Calculated properties

With r2SCAN+U, we obtain for Ni3K2F8 (R-3m, #166) (remark: the magnetic order is undecided) a maximum atomic magnetic moment μ_max of 1.75 μ_B, a saturation magnetisation μ_0M_s of 0.36 T and a lowest energy among non-FM spin configurations, referenced to FM of 0.0 meV per magnetic atom.
With r2SCAN, we obtain for In3ZnCo2Sc3 (P-62m, #189) a maximum atomic magnetic moment μ_max of 1.54 μ_B, a saturation magnetisation μ_0M_s of 0.00 T, a magnitude of the spin polarization at the Fermi level of 0.00 % and a lowest energy among non-FM spin configurations, referenced to FM of -10 meV per magnetic atom.
Calculations on Ruddlesden–Popper V2Sr3O7 with r2SCAN (remark: the magnetic order is undecided) yield a maximum atomic magnetic moment μ_max of 0.81 μ_B, a saturation magnetisation μ_0M_s of 0.16 T, a magnitude of the spin polarization at the Fermi level of 100 % and a lowest energy among non-FM spin configurations, referenced to FM of 0.0 meV per magnetic atom.
Calculations on Mn2RaP2 (I4/mmm, #139) with r2SCAN yield a maximum atomic magnetic moment μ_max of 3.75 μ_B, a saturation magnetisation μ_0M_s of 0.00 T and a lowest energy among non-FM spin configurations, referenced to FM of -509 meV per magnetic atom.
Experimentally, Lu2EuO4 (Pnma) has a saturation moment per atom of 1 μB (powder, in a saturating field, 1.8 K, SQUID magnetization to 5 T). With r2SCAN, we obtain for Lu2EuO4 (Pnma, #62) (remark: the magnetic order is undecided) a maximum atomic magnetic moment μ_max of 6.72 μ_B, a saturation magnetisation μ_0M_s of 0.00 T and a lowest energy among non-FM spin configurations, referenced to FM of 0.0 meV per magnetic atom.
Calculations on Ga3Co13 (Amm2, #38) with r2SCAN yield a maximum atomic magnetic moment μ_max of 1.89 μ_B, a saturation magnetisation μ_0M_s of 1.38 T, a magnitude of the spin polarization at the Fermi level of 35 % and a lowest energy among non-FM spin configurations, referenced to FM of 71 meV per magnetic atom.
In the lab, ZnGd (Pm-3m) shows a net moment of 3.68 μB/atom (at 5 K, from magnetisation curves, on a polycrystal). With r2SCAN, we obtain for CsCl-type ZnGd a maximum atomic magnetic moment μ_max of 7.29 μ_B, a saturation magnetisation μ_0M_s of 1.96 T, a magnitude of the spin polarization at the Fermi level of 12 % and a lowest energy among non-FM spin configurations, referenced to FM of 34 meV per magnetic atom.
With r2SCAN+rVV10, we obtain for Co2TeSeBr2 (Pmm2, #25) a maximum atomic magnetic moment μ_max of 0.56 μ_B, a saturation magnetisation μ_0M_s of 0.00 T, a magnitude of the spin polarization at the Fermi level of 0.00 % and a lowest energy among non-FM spin configurations, referenced to FM of -12 meV per magnetic atom.
With r2SCAN+U, we obtain for CuZnW2O8 (P1) a maximum atomic magnetic moment μ_max of 0.70 μ_B, a saturation magnetisation μ_0M_s of 0.00 T and a lowest energy among non-FM spin configurations, referenced to FM of -3 meV per magnetic atom.
Calculations on TcAl2Cl6 (Fm-3m, #225) with r2SCAN yield a maximum atomic magnetic moment μ_max of 2.00 μ_B, a saturation magnetisation μ_0M_s of 0.00 T and a lowest energy among non-FM spin configurations, referenced to FM of -15 meV per magnetic atom.
With r2SCAN+U, we obtain for inverse trirutile MoCr2O6 a maximum atomic magnetic moment μ_max of 2.36 μ_B, a saturation magnetisation μ_0M_s of 0.00 T and a lowest energy among non-FM spin configurations, referenced to FM of -9 meV per magnetic atom.
With r2SCAN, we obtain for TiSmGe (I4/mmm, #139) (remark: 4f moments left out) a maximum atomic magnetic moment μ_max of 1.03 μ_B, a saturation magnetisation μ_0M_s of 0.34 T and a magnitude of the spin polarization at the Fermi level of 31 %.
With r2SCAN+rVV10, we obtain for 4Hb-TaS2 (remark: the magnetic order is undecided) a maximum atomic magnetic moment μ_max of 0.26 μ_B, a saturation magnetisation μ_0M_s of 0.00 T and a magnitude of the spin polarization at the Fermi level of 0.00 %.
With r2SCAN, we obtain for CuYbAs2 (P4/nmm, #129) (remark: the magnetic order is undecided) a maximum atomic magnetic moment μ_max of 0.20 μ_B, a saturation magnetisation μ_0M_s of 0.00 T, a magnitude of the spin polarization at the Fermi level of 0.00 % and a lowest energy among non-FM spin configurations, referenced to FM of 0.0 meV per magnetic atom.
Calculations on CuNi3O6 (P-1) with r2SCANh (remark: the magnetic order is undecided) yield a maximum atomic magnetic moment μ_max of 0.89 μ_B and a saturation magnetisation μ_0M_s of 0.11 T.
With r2SCAN, we obtain for C15 ZrV2 (Fd-3m) (remark: the magnetic order is undecided) a maximum atomic magnetic moment μ_max of 1.19 μ_B, a saturation magnetisation μ_0M_s of 0.00 T, a magnitude of the spin polarization at the Fermi level of 0.00 % and a lowest energy among non-FM spin configurations, referenced to FM of -17 meV per magnetic atom.
As measured, NaFeO2 (R-3m) has a saturation moment per atom of 1.25 μB (in a saturating field, pulsed-field magnetization to 25 T). As measured, NaFeO2 (β, Pna21) has an ordered moment of 4.2 μB (for Fe, 290 K). Calculations on NaFeO2 (P63/mmc) with r2SCAN+U yield a maximum atomic magnetic moment μ_max of 4.02 μ_B, a saturation magnetisation μ_0M_s of 0.00 T and a lowest energy among non-FM spin configurations, referenced to FM of -2 meV per magnetic atom.
With r2SCAN+U, we obtain for Fe2(C2O4)(HPO4)2·4H2O (P21/c) a maximum atomic magnetic moment μ_max of 4.01 μ_B, a saturation magnetisation μ_0M_s of 0.00 T and a lowest energy among non-FM spin configurations, referenced to FM of -17 meV per magnetic atom.
Calculations on GaMnLaO5 (Pbam, #55) with r2SCAN+U yield a maximum atomic magnetic moment μ_max of 2.62 μ_B, a saturation magnetisation μ_0M_s of 0.00 T and a lowest energy among non-FM spin configurations, referenced to FM of -5 meV per magnetic atom.
Calculations on In5Se8 (F-43m, #216) with r2SCAN (remark: the magnetic order is undecided) yield a maximum atomic magnetic moment μ_max of 0.11 μ_B, a saturation magnetisation μ_0M_s of 0.03 T, a magnitude of the spin polarization at the Fermi level of 40 % and a lowest energy among non-FM spin configurations, referenced to FM of 1 meV per magnetic atom.
Calculations on RuAs2O6 (P42/mnm, #136) with r2SCAN (remark: the magnetic order is undecided) yield a maximum atomic magnetic moment μ_max of 0.62 μ_B, a saturation magnetisation μ_0M_s of 0.00 T, a magnitude of the spin polarization at the Fermi level of 0.00 % and a lowest energy among non-FM spin configurations, referenced to FM of -4 meV per magnetic atom.
Calculations on Co5Fe4 (I4/mmm, #139) with r2SCAN yield a maximum atomic magnetic moment μ_max of 2.95 μ_B, a saturation magnetisation μ_0M_s of 2.37 T, a magnitude of the spin polarization at the Fermi level of 58 % and a lowest energy among non-FM spin configurations, referenced to FM of 223 meV per magnetic atom.
With r2SCAN, we obtain for VK2S2F (P-3m1, #164) (remark: the magnetic order is undecided) a maximum atomic magnetic moment μ_max of 1.80 μ_B, a saturation magnetisation μ_0M_s of 0.19 T and a lowest energy among non-FM spin configurations, referenced to FM of 0.0 meV per magnetic atom.
With r2SCAN, we obtain for AlFe8Mg3 (P3m1, #156) a maximum atomic magnetic moment μ_max of 2.68 μ_B, a saturation magnetisation μ_0M_s of 1.35 T, a magnitude of the spin polarization at the Fermi level of 45 % and a lowest energy among non-FM spin configurations, referenced to FM of 7 meV per magnetic atom.